First-principles data

formula & symmetry & case & theory & remark & result & experimental value \\
\hline
SrMgF2 & #166 & - & DFT-LDA & - & bulk elastic modulus 53 GPa & - \\
In2Al2YLa & #164 & - & GGA-PBEsol & - & enthalpy of formation -0.5 eV per atom & - \\
InLuOSe2 & #129 & - & DSH & - & computed E_gap 1.6 eV & - \\
Ti2N (dititanium nitride) & #166 & - & BLYP & doubtful: the cell is unstable against strain in DFT & elastic tensor component C11 289.0 GPa; elastic tensor component C12 97.97 GPa; elastic tensor component C13 82.39 GPa; elastic tensor component C33 276.2 GPa; elastic tensor component C44 -5.59 GPa & - \\
Bi2AsN & #123 & - & GGA-PBEsol & without LO-TO splitting & highest-frequency Γ mode without LO–TO splitting 154 cm-1 & - \\
PdBaSbO6 & #149 & - & SevenNet-0 (machine-learned potential) & - & elastic tensor component C44 29.46 GPa; ν_VRH 0.337; longitudinal acoustic velocity (polycrystalline average) 4.689 km s⁻¹; polycrystalline shear wave velocity 2.325 km s⁻¹; elastic Debye temperature θD 307.4 K & - \\
CaZrO3 (calcium zirconium oxide) & #63 & - & optB88-vdW & - & average volume per atom 13 Å3/atom & CaZrO3 (Pm-3m): volume 12.99 Å³/atom (diffraction) \\
Sc4AsSb2Bi & P2/m & -2.4% biaxial strain in the (001) plane & PET-OMAD-S (machine-learned potential) & - & lowest zone-centre optic mode frequency (negative when imaginary) 64.79 cm-1 & - \\